First-principles data

trigonal PtZrTiSe6 (P312, #149)
functional: r2SCAN+rVV10
calculated density: 6.303 g/cc
⟨dNN⟩: 2.562 Å
length of lattice vector a: 6.256 Å
unit cell dimension c: 6.280 Å
⟨dNN⟩ (Zr site, 6-fold coordination): 2.678 Å

Pb2HfNbO6 (R3m)
functional: r²SCAN
calculated density: 9.345 g/cc
⟨dNN⟩: 2.139 Å
length of lattice vector a: 5.797 Å
unit cell dimension c: 14.32 Å
⟨dNN⟩ (Hf site, 6-fold coordination): 2.088 Å

WV2C3 (Cm)
functional: r²SCAN
calculated density: 9.230 g/cc
⟨dNN⟩: 2.106 Å
length of lattice vector a: 7.380 Å
unit-cell parameter b: 2.870 Å
unit cell dimension c: 5.631 Å
cell angle beta (conventional cell): 103.9 degrees

6H-CdI2 (P3m1)
functional: r2SCAN+rVV10
calculated density: 5.649 g/cc
⟨dNN⟩: 2.995 Å
length of lattice vector a: 4.246 Å
unit cell dimension c: 20.68 Å
⟨dNN⟩ (Cd site, 6-fold coordination): 2.995 Å
measured: CdI2 (α): density 5.67 g/cm³

Gd3TiO (P-4m2)
functional: PBEsol
remark: doubtful
calculated density: 8.309 g/cc
⟨dNN⟩: 2.567 Å
length of lattice vector a: 4.758 Å
unit cell dimension c: 4.729 Å
⟨dNN⟩ (Ti site, 12-fold coordination): 3.357 Å

tetragonal Ni2IrNb3 (P4/mmm, #123)
functional: r²SCAN
calculated density: 11.06 g/cc
⟨dNN⟩: 2.716 Å
length of lattice vector a: 2.795 Å
unit cell dimension c: 11.30 Å
⟨dNN⟩ (Ni site, 12-fold coordination): 2.735 Å

TaCuGe (P63/mmc)
functional: r²SCAN
calculated density: 12.01 g/cc
⟨dNN⟩: 2.550 Å
length of lattice vector a: 4.186 Å
unit cell dimension c: 5.779 Å
⟨dNN⟩ (Ta site, 12-fold coordination): 2.816 Å

monoclinic YLiBr4 (C2/m, #12)
functional: HSE06+D3
calculated density: 3.777 g/cc
⟨dNN⟩: 2.767 Å
length of lattice vector a: 14.74 Å
unit-cell parameter b: 4.069 Å
unit cell dimension c: 6.923 Å
cell angle beta (conventional cell): 118.4 degrees

rhombohedral AlIn4P5 (R3m, #160)
functional: r²SCAN
calculated density: 4.317 g/cc
⟨dNN⟩: 2.495 Å
length of lattice vector a: 4.115 Å
unit cell dimension c: 50.45 Å
⟨dNN⟩ (P site, 4-fold coordination): 2.522 Å

cubic La2MgSr (Fm-3m, #225)
functional: r²SCAN
calculated density: 4.370 g/cc
⟨dNN⟩: 3.636 Å
length of lattice vector a: 8.398 Å
⟨dNN⟩ (Sr site, 8-fold coordination): 3.636 Å

monoclinic GaAlIn2Se4 (C2, #5)
functional: PBEsol
calculated density: 4.872 g/cc
⟨dNN⟩: 2.565 Å
length of lattice vector a: 11.24 Å
unit-cell parameter b: 6.067 Å
unit cell dimension c: 7.077 Å
cell angle beta (conventional cell): 114.9 degrees

tetragonal WV4C4 (I4/m, #87)
functional: r²SCAN
calculated density: 8.056 g/cc
⟨dNN⟩: 1.993 Å
length of lattice vector a: 6.577 Å
unit cell dimension c: 4.151 Å
⟨dNN⟩ (W site, 4-fold coordination): 2.102 Å

kyawthuite (SbBiO4) (C2/c)
functional: HSE06
calculated density: 8.132 g/cc
⟨dNN⟩: 2.014 Å
length of lattice vector a: 7.112 Å
unit-cell parameter b: 11.06 Å
unit cell dimension c: 5.017 Å
cell angle beta (conventional cell): 125.2 degrees
measured: b = 4.889 Å (powder XRD, on the paper's own axes)

orthorhombic CuPtSbS2 (Cmc2_1, #36)
functional: PBEsol
calculated density: 7.904 g/cc
⟨dNN⟩: 2.335 Å
length of lattice vector a: 3.877 Å
unit-cell parameter b: 15.92 Å
unit cell dimension c: 6.054 Å
⟨dNN⟩ (Sb site, 4-fold coordination): 2.556 Å

orthorhombic AlNb (Cmcm, #63)
functional: r²SCAN
calculated density: 5.907 g/cc
⟨dNN⟩: 2.580 Å
length of lattice vector a: 3.441 Å
unit-cell parameter b: 10.12 Å
unit cell dimension c: 3.870 Å
⟨dNN⟩ (Al site, 2-fold coordination): 2.483 Å

orthorhombic Al3Ru4Ta (Pmmm, #47)
functional: r²SCAN
calculated density: 9.922 g/cc
⟨dNN⟩: 2.602 Å
length of lattice vector a: 3.067 Å
unit-cell parameter b: 4.283 Å
unit cell dimension c: 8.488 Å
⟨dNN⟩ (Ta site, 8-fold coordination): 2.630 Å

Pt4ZrS5Se5 (P3m1)
functional: r2SCAN+D3(BJ)
calculated density: 7.638 g/cc
⟨dNN⟩: 2.476 Å
length of lattice vector a: 3.649 Å
unit cell dimension c: 26.90 Å
⟨dNN⟩ (Pt site, 6-fold coordination): 2.454 Å

rhombohedral BaSrSSe (R3m, #160)
functional: r²SCAN
calculated density: 4.361 g/cc
⟨dNN⟩: 3.130 Å
length of lattice vector a: 4.484 Å
unit cell dimension c: 22.04 Å
⟨dNN⟩ (Ba site, 6-fold coordination): 3.233 Å

trigonal VTa2Si2C5 (P3m1, #156)
functional: r²SCAN
calculated density: 7.340 g/cc
⟨dNN⟩: 1.956 Å
length of lattice vector a: 3.189 Å
unit cell dimension c: 13.59 Å
⟨dNN⟩ (V site, 4-fold coordination): 1.955 Å

Rb3InP2 (Ibam)
functional: r²SCAN
calculated density: 3.457 g/cc
⟨dNN⟩: 3.016 Å
length of lattice vector a: 8.010 Å
unit-cell parameter b: 14.98 Å
unit cell dimension c: 6.939 Å
average first-shell bond length around the Rb site: 3.648 Å

triclinic Y2Se2S (P-1, #2)
functional: r²SCAN
calculated density: 4.378 g/cc
⟨dNN⟩: 2.773 Å
length of lattice vector a: 6.988 Å
unit-cell parameter b: 6.992 Å
unit cell dimension c: 7.024 Å
average bond length from Se to its 4 closest atoms: 2.869 Å

Mo2TeSe3 (C2/m)
functional: r2SCAN+D3(BJ)
calculated density: 7.058 g/cc
⟨dNN⟩: 2.557 Å
length of lattice vector a: 27.38 Å
unit-cell parameter b: 3.359 Å
unit cell dimension c: 5.808 Å
cell angle beta (conventional cell): 101.4 degrees

orthorhombic CoPtIrTi (Pmmm, #47)
functional: r²SCAN
calculated density: 15.19 g/cc
⟨dNN⟩: 2.642 Å
length of lattice vector a: 3.701 Å
unit-cell parameter b: 3.771 Å
unit cell dimension c: 3.870 Å
⟨dNN⟩ (Co site, 12-fold coordination): 2.674 Å

tetragonal Al4Cu4W3Cr (I4mm, #107)
functional: r²SCAN
calculated density: 9.733 g/cc
⟨dNN⟩: 2.550 Å
length of lattice vector a: 4.406 Å
unit cell dimension c: 16.97 Å
average bond length from Cr to its 14 closest atoms: 2.815 Å
average bond length from W to its 14 closest atoms: 2.819 Å

In4AsBi3 (Pmm2)
functional: r²SCAN
calculated density: 6.734 g/cc
⟨dNN⟩: 2.793 Å
length of lattice vector a: 4.656 Å
unit-cell parameter b: 9.334 Å
unit cell dimension c: 6.588 Å
average bond length from In to its 4 closest atoms: 2.857 Å

tetragonal WCaSe4 (I4_1/a, #88)
functional: PBEsol
calculated density: 5.576 g/cc
⟨dNN⟩: 2.442 Å
length of lattice vector a: 6.400 Å
unit cell dimension c: 15.70 Å
mean nearest-neighbor distance dNN(Se): 2.324 Å

monoclinic Sn2Ge2S2TeSe (Pm, #6)
functional: r2SCAN+rVV10
calculated density: 5.323 g/cc
⟨dNN⟩: 2.604 Å
length of lattice vector a: 4.543 Å
unit-cell parameter b: 3.945 Å
unit cell dimension c: 11.37 Å
cell angle beta (conventional cell): 90.25 degrees

YHfGa6 (P4/mmm)
functional: r²SCAN
calculated density: 7.965 g/cc
⟨dNN⟩: 2.897 Å
length of lattice vector a: 4.151 Å
unit cell dimension c: 8.298 Å
⟨dNN⟩ (Y site, 12-fold coordination): 2.969 Å

trigonal W4SSe7 (P3m1, #156)
functional: rVV10
calculated density: 8.671 g/cc
⟨dNN⟩: 2.568 Å
length of lattice vector a: 3.339 Å
unit cell dimension c: 26.18 Å
⟨dNN⟩ (W site, 6-fold coordination): 2.574 Å

monoclinic SnPb2BeTe4 (P2/m, #10)
functional: r²SCAN
calculated density: 7.205 g/cc
⟨dNN⟩: 2.945 Å
length of lattice vector a: 7.517 Å
unit-cell parameter b: 4.425 Å
unit cell dimension c: 7.692 Å
cell angle beta (conventional cell): 108.5 degrees

Mg3Ni4Pd2Sb3 (Imm2)
functional: r²SCAN
calculated density: 8.020 g/cc
⟨dNN⟩: 2.651 Å
length of lattice vector a: 4.407 Å
unit-cell parameter b: 13.23 Å
unit cell dimension c: 6.293 Å
average bond length from Pd to its 8 closest atoms: 2.731 Å

trigonal Zr2PtS3Se3 (P3m1, #156)
functional: r2SCAN+D3(BJ)
calculated density: 5.778 g/cc
⟨dNN⟩: 2.549 Å
length of lattice vector a: 3.688 Å
unit cell dimension c: 17.34 Å
⟨dNN⟩ (Pt site, 6-fold coordination): 2.462 Å